* Cu₂SnTe₃ [Imm2, orthorhombic], at a pressure of 1.5 GPa: r2SCAN frequency of the lowest Γ-point optical mode (negative values denote imaginary frequencies) 45.83 cm^-1
* NiAu₅Sn₆ [R3̄, rhombohedral]: PET-OMat-S (machine-learned potential) polycrystalline transverse sound velocity 1.234 km/s, Debye temperature from elastic constants 147.0 K
* KMgBO₃ [C2/c, monoclinic]: r2SCAN (remark: doubtful) hole effective mass (harmonic mean over directions) 2.932 m0
* Hg₃As₂I₂ [C2/m, monoclinic]: HSE06+D3(BJ) mean atomic volume 29.7 Å³ per atom
* Cs2PdBr3Cl [Amm2]: LC-ωPBE mean atomic volume 41.9 Å³ per atom
* Rb₂Cd₂SSe₂ [C2/m, monoclinic]: PET-OMAD-S (machine-learned potential) G_H 9.06 GPa, E_VRH 23.78 GPa, ν (Hill average) 0.312, speed of sound (longitudinal, polycrystalline) 2.704 km/s, polycrystalline transverse sound velocity 1.413 km/s, Debye temperature from elastic constants 150.4 K
* BaZrP₂O₈ [P3̄m1, trigonal]: PBEsol0 calculated energy gap 6.50 eV
* Pb₃CdSe₂Te₂ [R3m, rhombohedral]: HSE06 electron effective mass 0.54 m0
* Ag₂CdSnS₂Se₂ [Fmm2, orthorhombic]: r2SCAN hole effective mass (harmonic mean over directions) 0.182 m0
* monoclinic ZnMoO₄: DD-r²SCANH calculated direct gap E_g,dir 4.029 eV [measured: band gap = 3.17 eV (powder, diffuse reflectance)]
* TaIrRhZn [I4̄m2, tetragonal], +1.5% strain applied along the [001] axis: HSE06 calculated energy gap 0.00 eV
* LaNbO4 [I41/a], -1.5% uniaxial strain along [001]: r2SCAN mean strain normal to the load axis 0.350 %